DFT results

formula, symmetry, system, functional, remark, result, lab value
ordered InSe0.75S0.25, No. 221, uniaxial strain ∥ [111]: +3%, PET-OMat-S (machine-learned potential), -, "strain energy 3.145 meV atom⁻¹; uniaxial stress (+ tensile, − compressive) 1.334 GPa", -
MoO8V3, No. 8, at 6 GPa, r2SCAN, -, volume per atom 11.1 Å^3/atom, -
Al2HfO6Sr, No. 123, -, PBEsol, -, E_form -3.06 eV atom⁻¹, -
rocksalt sodium iodide, -, -, PW91, -, hole effective mass (harmonic mean over directions) 0.812 m0, -
WMoN2, Imm2, -, r2SCAN, -, volume per atom 10.2 Å^3/atom, -
Cs2F3Rb, No. 139, "under biaxial strain of +2.4% in the (110) plane, other dimensions fixed", PBE, -, strain energy 4.457 meV atom⁻¹; average of the two in-plane principal stresses (tension taken as positive) 1.010 GPa, -
MgO6Zn5, No. 156, "(0001) biaxial strain, ε = +2%", PBE, -, hole effective mass (harmonic mean over directions) 0.665 m0, -
NiSn8Zn, No. 21, -, PBE, -, E_form -0.01 eV atom⁻¹, -
CoNiO4, -, "two-dimensional (2D) nanosheet, uniaxial Δa/a_0 = +2%, with a the shortest lattice vector", PBEsol, -, total magnetic moment per atom 0.17 μ_B/atom, -
ordered LiTa0.5Nb0.5O3, No. 12, -, LDA, doubtful: it includes the strain energy of another functional's geometry, E_form -2.96 eV atom⁻¹, -
CdZnIn4O8, F-43m, -, PBEsol, -, volume per atom 13.2 Å^3/atom, -
Al7Au3Lu, No. 167, uniaxial strain ∥ [11-20]: +1%, r2SCAN+rVV10, -, D(E) averaged from about 0.4 eV below to about 0.4 eV above E_F 0.179 states/eV per atom, -
Fe4MgNiO8, No. 160, "(0001) biaxial strain, ε = -0.8%", BLYP, not the ground state, total magnetic moment per atom 1.35 μ_B/atom, "Fe4MgNiO8 (alloy, Fd-3m): saturation moment per atom = 0.2132 μB (nanostructure, 5 K, SQUID saturation magnetization)"
B4LaNi3O12, No. 155, -, r2SCAN, -, maximum atom-resolved spin moment 1.280 μ_B, -
Au2In6Sn, No. 164, "(0001) biaxial strain, ε = +1.2%", r2SCAN, -, lattice constant a 4.756 angstrom; lattice constant c 24.13 angstrom; density 8.442 g/cc; average distance from each atom to its closest neighbor 2.885 angstrom; shortest Sn–neighbor distance in the first coordination shell 3.020 angstrom; first-shell Sn bond distance (max.) 3.333 angstrom, -
WPtSe4, Pmn21, -, rev-vdW-DF2, -, E_form -0.24 eV atom⁻¹, -